{"compound": "TiRhNiAl", "space_group": "P4mm", "method": "MACE-MPA-0 (machine-learned potential)", "bulk modulus [GPa]": 180}
{"compound": "ZrTaSi₂", "space_group": "R3̄m, No. 166", "method": "SevenNet-0 (machine-learned potential)", "remark": "doubtful: it relaxed to a cell whose proportions differ from the given one's by over 8%", "arithmetic mean of the Voigt and Reuss shear moduli [GPa]": 40.15, "isotropic Young's modulus in the Voigt–Reuss–Hill (VRH) scheme [GPa]": 110.5, "elastic stiffness constant C11 [GPa]": 212.6, "elastic stiffness constant C12 [GPa]": 96.98, "elastic stiffness constant C13 [GPa]": 139.7, "elastic stiffness constant C33 [GPa]": 165.9}
{"compound": "CdHgTe₂", "space_group": "P3m1, No. 156", "method": "B3PW91", "calculated minimum direct band gap [eV]": 0.804}
{"compound": "Zn₂SeTe", "space_group": "R3m, No. 160", "method": "PET-OMAD-S (machine-learned potential)", "bulk modulus [GPa]": 54}
{"compound": "vacancy-ordered double perovskite Cs₂WCl₆", "space_group": "Fm3̄m, No. 225", "experiment": "formation enthalpy -1446 kJ/mol (298 K, combustion calorimetry)", "method": "PET-MAD-S 1.6 (machine-learned potential)", "heat of formation [eV atom⁻¹]": -1.63}
{"compound": "perovskite KZnF₃", "space_group": "Pm3̄m, No. 221", "method": "DFT-PBE", "calculated bandgap energy [eV]": 3.87}
{"compound": "AlWCO", "space_group": "P3m1", "method": "LAK", "volume [A^3/atom]": 11.9}
{"compound": "La₂S₃", "space_group": "P3̄m1, No. 164", "experiment": "La2S3 (phase not stated): band gap 2.8 eV", "method": "PBE0@PBE", "calculated bandgap energy [eV]": 3.91}
{"compound": "CaZn₂P₂", "space_group": "P3̄m1, No. 164", "method": "DFT (LDA)", "calculated minimum direct band gap [eV]": 0.925}
{"compound": "MgBe₂N₂", "space_group": "P3̄m1, No. 164", "system": "+1% uniaxial strain along [0001]", "method": "DFT (LDA)", "calculated minimum direct band gap [eV]": 4.879}
{"compound": "B2NP", "space_group": "P-4m2", "system": "+1.5% uniaxial strain along [001]", "method": "DFT-PBEsol", "bulk modulus [GPa]": 223}
{"compound": "zinc blende AlP", "system": "+2% biaxial strain in the (001) plane", "method": "GFN1-xTB (tight binding)", "volume [A^3/atom]": 21.9}
{"compound": "W₄Ti", "space_group": "R3̄m, No. 166", "method": "DFT-PBEsol", "minimum optical phonon frequency ω_min at the Γ point (imaginary modes negative) [1/cm]": 158.3, "phonon-limited basal-plane resistivity at 300 K [μΩ cm]": 5.180, "c-axis resistivity due to electron-phonon scattering at 300 K [μΩ cm]": 7.202, "electron-phonon interaction constant lambda": 0.160, "electron MFP at 300 K [nm]": 22.00}
{"compound": "delta-Pd₂Al₃", "method": "DFT-r2SCAN", "product of resistivity and electron mean free path along the c direction [10⁻¹⁶ Ω m²]": 19.18}
{"compound": "Ir₃Si", "space_group": "Pm3̄m, No. 221", "method": "DFT-PBEsol", "electronic density of states near the Fermi level (within about 0.2 eV) [states/eV per atom]": 0.926, "average vF [10⁵ m/s]": 3.003, "arithmetic mean of the Voigt and Reuss shear moduli [GPa]": 150.7, "isotropic Young's modulus in the Voigt–Reuss–Hill (VRH) scheme [GPa]": 392.5, "elastic stiffness constant C11 [GPa]": 475.2, "elastic stiffness constant C12 [GPa]": 257.8}
{"compound": "BeMoO₄", "space_group": "F4̄3m, No. 216", "method": "PBE0@PBE", "calculated bandgap energy [eV]": 6.51}
{"compound": "galena (PbS)", "space_group": "Fm-3m", "system": "at 4 GPa", "experiment": "PbS (Fm-3m) at ambient pressure: volume 25.91 Å³/atom (150 K, diffraction)", "method": "DFT (LDA)", "volume [A^3/atom]": 23.5}
{"compound": "ZrTe", "space_group": "P-6m2", "method": "DFT-PBEsol", "elastic stiffness constant C44 [GPa]": 114.5, "VRH Poisson's ratio": 0.251, "longitudinal wave velocity of the polycrystalline aggregate [km/s]": 4.931, "aggregate shear-wave velocity VS [km/s]": 2.844, "Debye temperature from elastic constants [K]": 329.0}
{"compound": "ScAuSn", "space_group": "P63/mmc", "method": "DFT (LDA)", "electronic density of states near the Fermi level (within about 0.2 eV) [states/eV per atom]": 0.834}
{"compound": "KF", "space_group": "Fm3̄m, No. 225", "experiment": "volume 19.11 Å³/atom (diffraction)", "method": "PET-OMAD-S (machine-learned potential)", "volume [A^3/atom]": 18.7}
{"compound": "D022 TaGa₃", "system": "+1.2% biaxial strain in the (001) plane", "method": "DFT-PBEsol", "εzz (z normal to the (001) plane) [%]": -0.600}
{"compound": "B2 PdCu", "method": "DFT-r2SCAN", "average vF [10⁵ m/s]": 4.452, "intraband plasma frequency ωp (isotropic average) [eV]": 5.992, "(ρλ)_avg over directions [10⁻¹⁶ Ω m²]": 9.633}
{"compound": "ZnO", "system": "+1% uniaxial strain along [0001]", "experiment": "unstrained ZnO (P63mc): volume 11.90 Å³/atom (293 K, diffraction)", "method": "PBEsol+D3", "volume [A^3/atom]": 11.7}
{"compound": "AuCu3-type ScIn3", "space_group": "Pm-3m", "method": "PET-OMAD-S (machine-learned potential)", "VRH Poisson's ratio": 0.315, "longitudinal wave velocity of the polycrystalline aggregate [km/s]": 3.657, "aggregate shear-wave velocity VS [km/s]": 1.899, "Debye temperature from elastic constants [K]": 225.9}